- trigonal ZrSiC₂ [P3m1]: PET-MAD-S 1.6 (machine-learned potential) (remark: without LO-TO splitting) maximum zone-center phonon frequency (no LO-TO splitting) 803 cm-1
- half-Heusler ScNiSb [F-43m]: GGA-PBEsol (remark: without LO-TO splitting) maximum zone-center phonon frequency (no LO-TO splitting) 248 cm-1
- TaMo2Pt [P42/mmc]: GGA-PBEsol (remark: without LO-TO splitting) maximum zone-center phonon frequency (no LO-TO splitting) 270 cm-1
- calcium carbide-I [I4/mmm], uniaxial strain ε = +0.5% along [110]: GGA-PBEsol (remark: without LO-TO splitting) maximum zone-center phonon frequency (no LO-TO splitting) 1862 cm-1 [lab value: unstrained CaC2 (I4/mmm): highest zone-centre phonon = 1864 cm⁻¹ (powder, Raman at room temperature)]
- zinc-blende AlAs [F-43m], +1.6% uniaxial strain along [001], other dimensions held: GFN1-xTB (tight binding) (remark: without LO-TO splitting) maximum zone-center phonon frequency (no LO-TO splitting) 329 cm-1 [lab value: unstrained AlAs (zinc blende, F-43m): highest zone-centre phonon = 363 cm⁻¹ (Raman)]
- B2 rhodium aluminide, 6 GPa: r²SCAN (remark: without LO-TO splitting) maximum zone-center phonon frequency (no LO-TO splitting) 310 cm-1
- cubic calcium fluoride [Fm3̄m], 4 GPa: GGA-PBEsol (remark: without LO-TO splitting) maximum zone-center phonon frequency (no LO-TO splitting) 342 cm-1 [lab value: CaF2 (fluorite, Fm-3m) at ambient pressure: highest zone-centre phonon = 320 cm⁻¹ (Raman spectroscopy)]
- Pb2SSe [P3m1]: MACE-MPA-0 (machine-learned potential) (remark: without LO-TO splitting) maximum zone-center phonon frequency (no LO-TO splitting) 185 cm-1
- hcp Hf [P63/mmc], at 3 GPa: LDA (remark: without LO-TO splitting) maximum zone-center phonon frequency (no LO-TO splitting) 121 cm-1
- Al2CGe [P63/mmc]: r²SCAN (remark: without LO-TO splitting) maximum zone-center phonon frequency (no LO-TO splitting) 622 cm-1
- tetragonal HfZr₂N₃ [I4/mmm]: PET-OMAD-S (machine-learned potential) (remark: without LO-TO splitting) maximum zone-center phonon frequency (no LO-TO splitting) 520 cm-1
- ε-titanium hydride [I4/mmm]: GGA-PBEsol (remark: without LO-TO splitting) maximum zone-center phonon frequency (no LO-TO splitting) 1374 cm-1
- delafossite copper indium oxide [R3̄m], 6 GPa: LDA (remark: without LO-TO splitting) maximum zone-center phonon frequency (no LO-TO splitting) 718 cm-1 [lab value: CuInO2 (3-layer polytype, R-3m) at ambient pressure: highest zone-centre phonon = 678 cm⁻¹ (powder, Raman)]
- β-magnesium silicide: GGA-PBEsol (remark: without LO-TO splitting) maximum zone-center phonon frequency (no LO-TO splitting) 282 cm-1 [lab value: highest zone-centre phonon = 267 cm⁻¹ (at 300 K)]
- CsCl-type LaCd [Pm3̄m], 2 GPa: LDA (remark: without LO-TO splitting) maximum zone-center phonon frequency (no LO-TO splitting) 113 cm-1
- MoSiAs [P4/nmm]: GGA-PBEsol (remark: without LO-TO splitting) maximum zone-center phonon frequency (no LO-TO splitting) 454 cm-1
- rhombohedral KLaTe₂ [R3̄m]: GGA-PBEsol (remark: without LO-TO splitting) maximum zone-center phonon frequency (no LO-TO splitting) 146 cm-1
- hcp Ru [P63/mmc], at 1.5 GPa: GFN1-xTB (tight binding) (remark: without LO-TO splitting) maximum zone-center phonon frequency (no LO-TO splitting) 207 cm-1
- PbSnS2 [R-3m]: PET-OMAD-S (machine-learned potential) (remark: without LO-TO splitting) maximum zone-center phonon frequency (no LO-TO splitting) 221 cm-1
- tetragonal TiCoIr₂ [P4mm]: PET-OMat-S (machine-learned potential) (remark: without LO-TO splitting) maximum zone-center phonon frequency (no LO-TO splitting) 254 cm-1
- γ-TiAl [P4/mmm], -1.5% biaxial strain in the (001) plane: revPBE (remark: without LO-TO splitting) maximum zone-center phonon frequency (no LO-TO splitting) 303 cm-1
- orthorhombic molybdenum monoboride: r²SCAN (remark: without LO-TO splitting) maximum zone-center phonon frequency (no LO-TO splitting) 696 cm-1
- trigonal PdAuInSb [P3m1]: GGA-PBEsol (remark: without LO-TO splitting) maximum zone-center phonon frequency (no LO-TO splitting) 183 cm-1
- Janus SnSSe, biaxially strained by +1% in the (0001) plane: SevenNet-l3i5+D3(BJ) (machine-learned potential) (remark: without LO-TO splitting) maximum zone-center phonon frequency (no LO-TO splitting) 299 cm-1